First-principles data

optB86b-vdW run on PtAgCu2 (space group P4mm) finished: heat of formation = -0.02 eV atom⁻¹
N12 run on Ir4PtAl5 (space group P4/mmm) finished: DOS within ~0.2 eV of EF = 0.200 states/eV per atom
rVV10 run on In2Sb2TeSe5 (space group Pm) finished: highest phonon frequency at q = 0 for the cell used in the calculation = 182.4 cm-1, ΔH_mix relative to InSbTe3 (R3m) and InSbSe3 (R3m) = 15.32 meV atom⁻¹, reciprocal of the direction-averaged inverse hole effective mass = 0.347 m_e
r2SCAN run on fluorite cerium dioxide, +3% shear strain between [001] and [110] (remark: without LO-TO splitting) finished: highest Γ-point phonon frequency = 437 cm-1; vs lab value: unstrained CeO2 (cubic fluorite, Fm-3m): highest zone-centre phonon = 464 cm⁻¹ (ceramic, 300 K, Raman scattering)
r²SCANh run on Sr2ZnO3 (space group Imm2, No. 44) finished: computed lowest direct bandgap = 3.432 eV
SevenNet-l3i5 (machine-learned potential) run on YScCd (space group I4mm, No. 107) finished: heat of formation = -0.21 eV atom⁻¹
r2SCAN run on sodium metaborate (space group Cmc21, No. 36) (remark: without LO-TO splitting) finished: highest Γ-point phonon frequency = 1466 cm-1
r2SCAN run on HfTa2CN2 (space group Immm) finished: V/N = 11.2 Å³ per atom